Formula & Symmetry & System & Method & Remark & Result & lab value \\
\hline
Fe$_5$Mn$_3$ & Cmm2, #35 & - & DFT-PBEsol & - & longest distance from Fe to its first shell of neighbours 2.433 Å & - \\
Ni$_2$La & P6/mmm, #191 & on the lattice of LaAg2 & DFT-PBEsol & - & density of states within about 0.2 eV of the Fermi level 1.369 states/eV per atom; mean Fermi velocity 1.780 10⁵ m/s; spin polarisation near the Fermi level -35.17 %; largest spin moment on one atom 0.189 μB & - \\
Cs2SnClI5 & I4mm & at 1 GPa & DFT-PBE & - & volume 42.4 Å³/atom & - \\
ZrNCl & - & sheet, -1.2% biaxial strain in its plane & DFT-PBEsol & - & ionization energy 6.38 eV & - \\
SnOS & P2$_1$3, #198 & - & MACE-MPA-0 (machine-learned potential) & - & bulk modulus 88 GPa & - \\
ZnSnCdO$_3$ & P4mm, #99 & - & LDA+U & - & density of states within about 0.4 eV of the Fermi level 0.135 states/eV per atom & - \\
TiTa2Si6 & C222 & -2% uniaxial strain along [010] & DFT-PBEsol & - & density of states within about 0.2 eV of the Fermi level 0.230 states/eV per atom; energy relative to the unstrained cell 6.751 meV/atom; uniaxial stress, positive in tension -7.720 GPa & - \\
PtSb & F-43m, #216 & - & DFT (r2SCAN) & - & density 9.988 g/cm³; mean distance to the nearest neighbour 2.577 Å; lattice constant a 5.951 Å; shortest distance from Pt to another atom 2.577 Å & - \\
Al$_2$GaInSb$_4$ & Cm, #8 & - & PET-MAD-S 1.6 (machine-learned potential) & - & bulk modulus 48 GPa & - \\
HfTaCSi & R3m & - & SevenNet-l3i5 (machine-learned potential) & - & shear modulus (Hill average) 78.49 GPa; Young's modulus (Hill average) 204.4 GPa; elastic constant C11 265.0 GPa; elastic constant C12 96.63 GPa; elastic constant C13 140.8 GPa; elastic constant C33 270.1 GPa & - \\
AuTi & Pm-3m, #221 & on the lattice of TiPd & DFT (LDA) & - & density of states within about 0.2 eV of the Fermi level 1.557 states/eV per atom; mean Fermi velocity 3.032 10⁵ m/s; largest spin moment on one atom 0.000 μB & unstrained AuTi (orthorhombic Pmma): ordered moment 0.15 μB (for Ti, neutron diffraction) \\
Al$_2$RhLi & Fm-3m, #225 & -1% biaxial strain in the (001) plane & PET-OMat-S (machine-learned potential) & without LO-TO splitting & highest zone-center phonon frequency 441 cm-1 & - \\
PbBi2Te4 & I-4m2 & - & WC & - & calculated band gap 0.00 eV & PbBi2Te4 (R-3m): band gap 0.23 eV (an indirect gap, at 17 K, by angle-resolved photoemission, on a single crystal) \\
fluorite-type MgF$_2$ & - & - & hybrid DFT (HSE06) & - & calculated band gap 8.61 eV & MgF2 (P42/mnm): band gap 12.0 eV \\
CdZn3 & Pmm2 & - & DFT-PBE & - & volume 17.3 Å³/atom & - \\
Al$_2$Ga$_2$SbPAs$_2$ & Ama2, #40 & - & DFT (LDA) & doubtful: it includes the strain energy of another functional's geometry & energy relative to the Fmm2 order 10.88 meV/atom & - \\
AlCo$_3$ & P-6m2, #187 & - & LAK & - & density of states within about 0.2 eV of the Fermi level 0.605 states/eV per atom; mean Fermi velocity 3.692 10⁵ m/s; spin polarisation near the Fermi level -45.25 %; largest spin moment on one atom 2.001 μB & - \\
Na2HgO2 & I4/mmm & +0.8% biaxial strain in the (001) plane & DFT-PBE & doubtful & hole mass (harmonic mean over directions) 1.957 m_e & - \\
RuGe & F-43m, #216 & - & DFT-PBE & - & volume 20.8 Å³/atom & - \\
Zn$_3$Cd$_3$MgSe$_7$ & R3m, #160 & - & PBE+D3(BJ) & - & formation energy -0.66 eV/atom & - \\
Ba3Nb2VO9 & P-3m1 & - & DFT (r2SCAN) & - & largest spin moment on one atom 2.340 μB & - \\
Fe3Ni2 & C2/m & - & WC & - & net magnetic moment 1.73 μB/atom & Fe0.6Ni0.4 (alloy, Fm-3m): saturation moment per atom 1.673 μB (5 K, SQUID magnetometry) \\
Li$_4$PCl & R-3m, #166 & - & DFT-PBEsol & - & lowest optical phonon at the zone centre (negative if imaginary) 52.90 cm⁻¹ & - \\
Zr$_3$NbO$_8$ & R-3m, #166 & at 2.5 GPa & r2SCAN+rVV10 & - & volume 10.6 Å³/atom & - \\